DFT results

## MgBeZn2Te4 in R3m, (10-10) in-plane biaxial strain of -2.4%
HSE06 results
theoretical direct band gap: 2.602 eV
strain energy per atom: 9.446 meV atom⁻¹
average of the two in-plane principal stresses (tension taken as positive): -2.260 GPa

## Na2MgSiTe4 in I-42m
r2SCAN results
theoretical direct band gap: 1.161 eV

## Y6WO12 in R-3, -1.2% uniaxial deformation along [0001]
r2SCAN results
theoretical direct band gap: 3.541 eV

## Al8PAs7 in R3m
PBE0 results
theoretical direct band gap: 3.519 eV

## Cs2Cd2BrCl5 in Cm, at the lattice parameters of Cs2Pb2BrCl5
TASK results
theoretical direct band gap: 4.165 eV

## 3R-silver aluminium oxide
DD-RSH-CAM results
theoretical direct band gap: 5.295 eV

## orthorhombic cadmium diphosphide, +2.4% (001) biaxial strain, out-of-plane dimension fixed
M05-2X results
theoretical direct band gap: 4.267 eV
experiment: unstrained CdP2 (P43212): band gap = 2.02 eV (single crystal, 293 K)

## wolframite-type magnesium wolframate in P2/c, (001) in-plane biaxial strain of +1.6%
DD-r2SCANH results
theoretical direct band gap: 5.913 eV
experiment: unstrained MgWO4 (wolframite, P2/c): band gap = 4.06 eV (direct, optical absorption)